PBEsol run on monoclinic As5Ce (P21/m, no. 11) finished: volume = 21.5 Å³ per atom
PBEsol run on rhombohedral CoPt (R-3m, no. 166), at 10 GPa finished: DOS near E_F (about ±0.2 eV) = 0.993 states/eV per atom, average v_F = 4.150 10⁵ m/s, spin polarisation near the Fermi level = -62.06 %, largest local spin magnetic moment μ_spin = 1.804 μ_B; vs experiment: CoPt (P4/mmm): ordered moment = 1.7 μB (for Co, on a powder)
GLLB-SC run on Cd3Be2S5 (Imm2) finished: electron effective mass m* = 0.25 m0
SevenNet-l3i5 (machine-learned potential) run on tetragonal Al4CuTa5 (P4/mmm, no. 123) finished: single-crystal elastic constant C44 = 50.01 GPa, ν_VRH = 0.402, speed of sound (longitudinal, polycrystalline) = 4.432 km/s, speed of sound (shear waves, polycrystal) = 1.795 km/s, elastic Debye temperature θ_D = 238.0 K
r²SCAN run on hexagonal N2SiSnTi4 (P-6m2, no. 187) finished: bulk elastic modulus = 170 GPa
MS1 run on arsenopyrite-type iridium pernitride, -1% uniaxial strain along [010] finished: electron effective mass m* = 1.46 m0
PET-MAD-S 1.6 (machine-learned potential) run on trigonal Cd5HgSSe5 (P3m1, no. 156) finished: polycrystalline shear modulus in the Voigt-Reuss-Hill approximation = 16.22 GPa, modulus of elasticity (Hill average) = 43.84 GPa, single-crystal elastic constant C11 = 72.71 GPa, single-crystal elastic constant C12 = 39.09 GPa, single-crystal elastic constant C13 = 35.31 GPa, single-crystal elastic constant C33 = 78.01 GPa
HSE06 run on cubic AgNb3 (Pm-3n, no. 223) finished: theoretical band gap = 0.00 eV; vs experiment: AgNb3 (phase not stated): band gap = 0 eV (a metal, no gap)